DFT results

| formula | symmetry | case | method | result | observed |
|---|---|---|---|---|---|
| Lu2GeTe | R-3m | - | r2SCAN+rVV10 | bulk modulus 69 GPa | - |
| MgPa2O6(031) | Immm | - | r²SCAN | surface energy 0.9 J/m² | - |
| Sc3Rh2Ga9(130) | Immm | - | r²SCAN | surface energy 1.3 J/m² | - |
| Ag2S2O7 (silver pyrosulfate) | P-1 | - | r²SCAN | net moment 0.0 μB per atom | - |
| Hf3SiO8 | I-42m | - | r2SCAN+rVV10 | mean surface energy of the equilibrium shape 1.86 J/m²; share of the equilibrium shape on its main form of face 30 %; flatness of the equilibrium shape 1.08; elongation of the equilibrium shape 1; sphericity of the equilibrium shape 0.955; formation energy of a 5 nm particle -3.484 eV per atom | - |
| LaY15Au16(211) | Fm-3m | - | r²SCAN | surface energy 1.1 J/m² | - |
| PrPd3Au2(0001) | P6/mmm | - | RPA, on RPBE's structures | adsorption energy of H in the RPA -0.50 eV; adsorption energy of CO in the RPA -1.07 eV; adsorption energy of H less that of CO in the RPA 0.56 eV | - |
| InTaF6 | Fm-3m | - | r2SCAN+rVV10 | density 3.38 g/cm³; energy above competing phases 64 meV/atom; cohesive energy 5.08 eV/atom | - |
| Ti5Nb2O14 | Cmmm | - | HSE | calculated band gap 0.0 eV | - |
| NbO2F (niobium dioxyfluoride) | Cc | - | r²SCAN | energy of formation -3.1 eV per atom | - |
| 1T-germanium disulfide | - | - | rev-vdW-DF2 | volume 20 Å³ per atom | GeS2 (I-42d): volume 22.88 Å³/atom (diffraction) |
| YCoNi(011) | Imma | - | r²SCAN | surface energy 1.5 J/m² | - |
| Li3Zn2Ga9 | Immm | - | r²SCAN | volume 17 Å³ per atom | - |
| GdCuGa2 | Cmcm | - | BEEF-vdW | energy of formation -0.5 eV per atom | - |
| Bi5O4F7 | Aea2 | - | HSE | calculated band gap 4.4 eV | - |
| Tb2Fe3Al(0001) | R-3m | - | r²SCAN | adsorption energy of COOH by r2SCAN -2.75 eV; adsorption energy of HCOO by r2SCAN -3.91 eV; adsorption energy of COOH less that of HCOO by r2SCAN 1.161 eV | - |
| AlSiTe3 | P-31m | - | HSE | energy of formation -0.4 eV per atom | - |
| Na2ZrO3 (sodium zirconate) | C2/m | - | HSE | calculated least direct gap 6.13 eV; calculated band gap with spin-orbit coupling 6.10 eV | - |
| NaHgPO4 | Cmcm | - | r²SCAN | shear modulus 36 GPa; Young's modulus 93 GPa | - |
| TaN (tantalum nitride) | P-62m | (10-11)-oriented surface | r2SCAN+rVV10 | work function 4.1 eV | TaN (phase not stated): work function 4.3 eV (film, approximate, gate metal) |
| MgTi11O20 | Cm | - | r2SCAN+U | density 3.84 g/cm³; energy above competing phases -2 meV/atom | - |
| η2-CuAl | C2/m | elements: metals | r2SCANh | energy of the cheapest swap of two unlike atoms 0.70 eV | - |
| Zr2Se | Pnnm | - | r²SCAN | net moment 0.0 μB per atom | - |
| Sr2YFe3O8 | P4/mmm | - | r²SCAN | density 5.37 g/cm³; energy above competing phases -12 meV/atom; cohesive energy 5.73 eV/atom | - |